{"formula": "Cd₂Si₂PSbAs₂", "sg": "C2", "xc": "HISS+SOC", "calculated VBM–CBM gap [eV]": 1.5}
{"formula": "NaAu₂AlF₆", "sg": "R-3", "case": "keeping the NaAg₂AlF₆ lattice", "xc": "MS-B86bl", "calculated VBM–CBM gap [eV]": 0.9}
{"formula": "ZrNiCuSi₂", "sg": "I-4m2", "case": "-1.2% [100] uniaxial strain", "xc": "HISS", "calculated VBM–CBM gap [eV]": 0.0}
{"formula": "Sc₄RuIr₃", "sg": "I4/mmm", "xc": "HSE06", "calculated VBM–CBM gap [eV]": 0.0}
{"formula": "AgAlSe₂", "sg": "P6₃/mmc", "xc": "DSH", "calculated VBM–CBM gap [eV]": 2.1, "experimental value": "AgAlSe2 (I-42d): band gap 2.55 eV"}
{"formula": "BaAg2Sn", "sg": "R-3m", "xc": "rev-vdW-DF2", "calculated VBM–CBM gap [eV]": 0.0}
{"formula": "Hf₂NbRh₆Zn₃", "sg": "Immm", "xc": "MGGAC", "calculated VBM–CBM gap [eV]": 0.0}
{"formula": "SnS", "sg": "P3m1", "xc": "r2SCAN+rVV10", "calculated VBM–CBM gap [eV]": 0.3, "experimental value": "SnS (Pnma): band gap 1.1 eV"}
{"formula": "Sn₅GeSi₃C", "sg": "Cm", "case": "(001)-plane biaxial strain: -1.5%", "xc": "rVV10", "calculated VBM–CBM gap [eV]": 0.0}
{"formula": "GaAl₃AsSb₃", "sg": "R3m", "case": "-1.5% [1-100] uniaxial strain", "xc": "PBEsol0", "calculated VBM–CBM gap [eV]": 1.4}
{"formula": "LiCu₂AsS₄", "sg": "I-42m", "xc": "HSE06", "calculated VBM–CBM gap [eV]": 1.9}
{"formula": "RbTlPdF₃Br", "sg": "Pm", "case": "(001)-plane biaxial strain: -2%", "xc": "GW (G0W0@HSE06)", "calculated VBM–CBM gap [eV]": 4.7}
{"formula": "SrAg₂S₂", "sg": "I4/mmm", "case": "keeping the BaAg₂S₂ lattice", "xc": "HSE06", "calculated VBM–CBM gap [eV]": 1.3}
{"formula": "Sn₂Ge₄SiC", "sg": "Fmm2", "case": "+2.4% [001] uniaxial strain", "xc": "PBEsol", "calculated VBM–CBM gap [eV]": 0.0}
{"formula": "CsBa₂O₆I", "sg": "R3", "xc": "HSE06", "calculated VBM–CBM gap [eV]": 4.1}
{"formula": "PtAu₂", "sg": "C2/m", "case": "-2.4% [100] uniaxial strain", "xc": "HSE06", "calculated VBM–CBM gap [eV]": 0.0}